As measured, unstrained CrTe (NiAs type, P63/mmc) has an ordered moment of 2.45 μB (for Cr).
Task: estimate the r²SCAN result for NiAs-type CrTe ((11-20)-plane biaxial strain: +2.4%).
Answer: density of states N(E) averaged over approximately EF ± 0.2 eV 0.364 states/eV per atom, spin polarization ratio near the Fermi energy 100 %, largest on-site spin moment 3.951 Bohr magnetons, strain energy per atom 6.533 meV atom⁻¹ and mean in-plane normal stress in the tension-positive convention 1.831 GPa

Task: estimate the LDA result for Pt5IrGe2Si (Pm).
Answer: density of states N(E) averaged over approximately EF ± 0.2 eV 0.439 states/eV per atom

Task: estimate the GGA-PBE result for AlCd2AgO4 (P2/m) (remark: doubtful).
Answer: density of states N(E) averaged over approximately EF ± 0.2 eV 0.040 states/eV per atom

Q: What does optB88-vdW give for In5Zn (R32) ((0001)-plane biaxial strain: +1%)?
A: The density of states N(E) averaged over approximately EF ± 0.2 eV is 0.475 states/eV per atom and the mean in-plane normal stress in the tension-positive convention is 0.542 GPa.

Q: What does r²SCAN give for cubic Laves phase Ir2Sc ((110)-plane biaxial strain: +1.6%)?
A: The density of states N(E) averaged over approximately EF ± 0.2 eV is 0.649 states/eV per atom.

Q: What does GGA-PBE give for In2Sn5 (C2/m) (+2% uniaxial strain along [100])?
A: The density of states N(E) averaged over approximately EF ± 0.2 eV is 0.510 states/eV per atom.

Measurements on unstrained CoPt (P4/mmm) find an ordered moment of 1.7 μB (powder, for Co, neutron diffraction).
Q: What does GGA-PBEsol give for L11 CoPt (R-3m) (-4.5% uniaxial strain along [0001])?
A: The density of states N(E) averaged over approximately EF ± 0.2 eV is 1.112 states/eV per atom, the ⟨vF⟩ is 3.731 10⁵ m/s, the spin polarization ratio near the Fermi energy is -64.63 %, the largest on-site spin moment is 1.815 Bohr magnetons and the tension-positive uniaxial stress is -17.98 GPa.

Task: estimate the revPBE result for HfNbC2 (P4/mmm).
Answer: density of states N(E) averaged over approximately EF ± 0.2 eV 0.303 states/eV per atom

Task: estimate the GGA-PBE result for TiWSe2Te2 (P3m1).
Answer: density of states N(E) averaged over approximately EF ± 0.2 eV 0.416 states/eV per atom

Q: What does GGA-PBEsol give for Ta2CO (P-6m2)?
A: The density of states N(E) averaged over approximately EF ± 0.2 eV is 0.042 states/eV per atom.

Q: What does GGA-PBEsol give for a sheet of GeIn2Te4?
A: The density of states N(E) averaged over approximately EF ± 0.2 eV is 0.212 states/eV per atom and the average in-plane Young's modulus Y2D is 84.00 N/m.

Q: What does GGA-PBEsol give for Sb2PAs (P-4m2)?
A: The density of states N(E) averaged over approximately EF ± 0.2 eV is 0.375 states/eV per atom and the ⟨vF⟩ is 8.093 10⁵ m/s.